Computed values

| crystal | symmetry | case | theory | remark | result | experiment |
|---|---|---|---|---|---|---|
| BiMnMg14 | P-6m2, #187 | neutral Mn-on-Mg antisite defect (next to 10 Mg and 2 Mn), 32-atom cell | DFT (r2SCAN) | - | avg. 1NN radial relaxation around the defect (+ outward, − inward) -0.039 angstrom; maximum displacement of a host atom from its unrelaxed position 0.085 angstrom | - |
| La3Ga3Al | P-1 | neutral La vacancy (next to 2 Al, 6 Ga and 4 La), 28-atom cell | SG4 | - | electronic density of states near the Fermi level (within about 0.4 eV) 0.718 states/eV per atom | - |
| Fe3Ge | Fm-3m | Co substituting for Ge, 1 in 8 | DFT (r2SCAN) | - | electronic density of states near the Fermi level (within about 0.4 eV) 0.730 states/eV per atom; spin polarisation in the vicinity of the Fermi level -49.80 %; total magnetic moment per cell 61.07 Bohr magnetons; largest local magnetic moment (spin contribution) 2.745 Bohr magnetons | - |
| Fe4ScSi2(001) | P42/mnm, #136 | 3.7 Å film | DFT (PBEsol) | - | workfunction 4.75 eV | - |
| Pd2PtMg | P4/mmm, #123 | Ni substituting for Pd, 1 in 16 | DFT (PBEsol) | - | electronic density of states near the Fermi level (within about 0.4 eV) 0.847 states/eV per atom; spin polarisation in the vicinity of the Fermi level -4.39 %; total magnetic moment per cell 1.491 Bohr magnetons; largest local magnetic moment (spin contribution) 0.534 Bohr magnetons | - |
| Pd3Co2Si10 | Immm, #71 | - | vdW-DF-cx | doubtful: it includes the strain energy of another functional's geometry | E_f -0.30 eV/atom | - |
| W2Nb2S7Se | P1, #1 | Te substituting for S (site 6 of 7), 1 in 28 | r2SCAN+D3(BJ) | - | lattice constant a 3.281 angstrom; unit cell dimension b 5.691 angstrom; c 12.83 angstrom; average bond length at the dopant site (3 nearest neighbors) 2.744 angstrom; change in average atomic volume 1.584 % | - |
| strontium aluminate | C2, #5 | - | GAM | - | G_VRH 42.88 GPa; isotropic Young's modulus in the Voigt–Reuss–Hill (VRH) scheme 109.2 GPa; Poisson's ratio from the Hill-averaged bulk and shear moduli 0.274; longitudinal sound velocity vl (polycrystalline) 6.358 km/s; speed of sound (shear waves, polycrystal) 3.550 km/s; Debye temperature ΘD from the average sound velocity 484.4 K | - |
| In2Ca6O | Fm-3m, #225 | C substituting for O, 1 in 4 | DFT (r2SCAN) | doubtful | electronic density of states near the Fermi level (within about 0.4 eV) 0.727 states/eV per atom | - |
| KCsO(001) | C2/m, #12 | 13.5 Å film | DFT-LDA | doubtful: it includes the strain energy of another functional's geometry | surface energy 0.30 J/m^2 | - |
| Ni3Sn-type Rh3Mo | - | - | DFT (PBEsol) | - | mass density 12.18 g/cm3; mean nearest-neighbor separation 2.669 angstrom; lattice constant a 5.430 angstrom; c 4.320 angstrom; mean Rh–neighbor distance (12 nearest neighbors) 2.692 angstrom | a = 5.456, c = 4.35 Å |
| Cu7Ni3(010) | C2/m, #12 | 3.5 Å film | hybrid DFT (HSE06) | - | workfunction 4.64 eV | - |
| Nb3TeCl7 | P-3m1, #164 | 2D slab, 1 layer | r2SCAN+D3(BJ) | doubtful | EA 4.70 eV | - |
| HfSn2S6 | P-31m | sheet, 2 layers | HSE06+D3 | - | cleavage energy Ecl 0.22 J/m^2 | - |
| Sn2CuAs3 | Cc, #9 | - | PBEsol+U | - | theoretical electronic gap between occupied and empty levels 0.000 eV | - |
| CoMn(100) | Pmma, #51 | 9.7 Å film | v2-sregTM | - | workfunction 5.37 eV | - |
| Pt5Co(010) | Cmmm, #65 | 5.8 Å film | r2SCAN+rVV10 | - | workfunction 5.53 eV | - |
| GaAuPd2Sc4 | R-3m, #166 | - | PET-OMat-S (machine-learned potential) | - | cell volume per atom 18.9 Å³/atom | - |
| SbSe | P-3m1, #164 | S substituting for Se (site 3 of 3), 1 in 24 | r2SCAN+rVV10 | - | substitutional energy -0.06 eV | - |
| Al4RhRu3 | P4/mmm, #123 | Sn substituting for Al (next to 4 Rh and 4 Ru), 1 in 16 | HISS | doubtful | electronic density of states near the Fermi level (within about 0.4 eV) 0.350 states/eV per atom | - |
| caesium borohydride(110) | F-43m, #216 | 12.8 Å film | HISS | - | theoretical minimum direct band gap 6.770 eV | - |
| Ni4Co3Fe2 | C2/m, #12 | - | hybrid DFT (HSE06) | - | electronic density of states near the Fermi level (within about 0.4 eV) 0.292 states/eV per atom; spin polarisation in the vicinity of the Fermi level -34.40 %; largest local magnetic moment (spin contribution) 3.273 Bohr magnetons | - |
| Mn2CdBr6 | P-31m, #162 | 2D slab, 2 layers | rVV10 | - | cleavage energy Ecl 0.28 J/m^2 | - |
| A15 RhCr3 | Pm-3n, #223 | Ru substituting for Rh, 1 in 8 | DFT (r2SCAN) | doubtful: the cells may be in different spin or electronic states, so their differences needn't come from the stated change | substitutional energy -0.03 eV | - |